| crystal | symmetry | case | theory | remark | result | experimental value |
|---|---|---|---|---|---|---|
| Cu2Al2SeTe3 | C2 | - | HSE06 hybrid DFT | - | mean distance from Cu to its 4 nearest neighbours 2.570 Å | - |
| TiNb2N3 | Cm | - | RPA@r2SCAN | - | formation energy -1.3 eV per atom | - |
| Au2InAlS2Se2 | C2 | -1% biaxial strain in the (010) plane | r2SCAN meta-GGA | - | energy relative to the unstrained cell 1.054 meV/atom; mean in-plane stress, positive in tension -0.684 GPa | - |
| Ti₄WCo₃ | P4/mmm | - | r2SCAN meta-GGA | doubtful: a missing or small moment may come from starting with too little spin, or none | formation energy -0.2 eV per atom | - |
| Sc₃ZnAl₂ | P4/mmm | under biaxial strain of -1.5% in the (110) plane | r2SCAN meta-GGA | - | strain normal to the (110) plane 0.622 % | - |
| Mg5S4Te | I-4m2 | - | HSE06 hybrid DFT | - | formation energy -1.4 eV per atom | - |
| NbTaV | Imma | +4.5% shear, axes [100] and [001] | HSE06 hybrid DFT | - | density of states within about 0.2 eV of the Fermi level 0.866 states/eV per atom; energy relative to the unstrained cell 4.422 meV/atom; shear stress 2.031 GPa | - |
| lithium astatide (LiAt) | F-43m | - | HISS | - | theoretical smallest direct gap 4.393 eV | - |
| Hg₂SnPbP₄ | I-4 | - | GGA-PBEsol | - | shear modulus (Hill average) 27.34 GPa; Young's modulus (Hill average) 71.49 GPa; elastic constant C11 84.51 GPa; elastic constant C12 50.74 GPa; elastic constant C13 50.57 GPa; elastic constant C33 84.47 GPa | - |
| SrNiSnGe₂ | I4mm | - | AM05 | - | volume 20 Å³ per atom | - |
| TaIr2Cu | I4/mmm | -0.8% biaxial strain in the (001) plane | GGA-PBEsol | without LO-TO splitting | highest zone-center phonon frequency 205 cm⁻¹ | - |
| Hf₃BN₂ | Immm | - | r2SCAN+rVV10 | - | volume 12 Å³ per atom | - |
| ordered ZrTe₀.₅S₀.₅ | Pmc2₁ | - | OFR2 | doubtful: the cell and its end members may not have kept one structure | energy of mixing from ZrTe and ZrS in the Pnma structure 132.1 meV/atom | - |
| MgCd₂SeSTe | Cm | under biaxial strain of +3% in the (001) plane, other dimensions fixed | r2SCAN meta-GGA | - | lowest optical phonon at the zone centre (negative if imaginary) 50.78 cm⁻¹ | - |
| MnIr2Al | Fm-3m | on the lattice of MnCo2Al | PBEsol+DMFT | - | theoretical band gap 0.0 eV | - |
| In2Al4P3As3 | P3m1 | +2% biaxial strain in the (0001) plane, other dimensions held | r2SCAN meta-GGA | - | theoretical band gap 1.2 eV | - |
| Ga₇N₂P₄As | R3m | - | PET-OMat-S (machine-learned potential) | - | formation energy -0.2 eV per atom | - |
| Hf₂Ge | I4/mcm | - | HISS+SOC | - | volume 19 Å³ per atom | - |
| Cd₅OS₄ | I-4m2 | - | SevenNet-l3i5 (machine-learned potential) | - | lowest optical phonon at the zone centre (negative if imaginary) 36.36 cm⁻¹ | - |
| Pd₄AuSn | C2/m | - | r2SCAN meta-GGA | without LO-TO splitting | highest zone-center phonon frequency 195 cm⁻¹ | - |
| ZrNbAlC | P6₃mc | - | r2SCAN meta-GGA | - | volume 16 Å³ per atom | - |
| LaLuCu₂O₄ | P-3m1 | - | SevenNet-l3i5+D3(BJ) (machine-learned potential) | - | formation energy -2.3 eV per atom | - |
| MgAl₂B₂O₇ | R32 | - | r2SCAN meta-GGA | without LO-TO splitting | highest zone-center phonon frequency 1282 cm⁻¹ | - |
| cadmium nitride (Cd₃N₂) | C2/m | - | HSEsol | - | density of states within about 0.4 eV of the Fermi level 0.044 states/eV per atom | - |
| Pd₂AuZn₃ | P4/mmm | - | HSE06 hybrid DFT | without LO-TO splitting | highest zone-center phonon frequency 196 cm⁻¹ | - |
| TiNbZn | Imm2 | - | r2SCAN meta-GGA | - | volume 16 Å³ per atom | - |
| HgHfBr₆ | R-3 | - | GGA-PBEsol | - | density 6.101 g/cm³; mean distance to the nearest neighbour 2.625 Å; lattice constant a 6.663 Å; lattice constant c 18.23 Å; mean distance from the Br site to its 2 nearest neighbours 2.705 Å | - |
| InGaAl₄P₂As₄ | Cm | - | LC-ωPBE | - | theoretical smallest direct gap 6.937 eV | - |
| β-lithium antimonide | - | - | PBEsol+D3 | - | volume 17 Å³ per atom | volume = 17.75 Å³/atom (diffraction) |
| Pd3TeS2Se3 | P3m1 | - | rVV10 | without LO-TO splitting | highest zone-center phonon frequency 266 cm⁻¹ | - |
| ordered Mg₂.₅Cd₀.₅Zn₂Sn | I4/mmm | under biaxial strain of +2.4% in the (001) plane | r2SCAN meta-GGA | - | density of states within about 0.4 eV of the Fermi level 0.334 states/eV per atom | - |
| PbSiO₄ | I-4 | - | rSCAN | - | volume 18 Å³ per atom | - |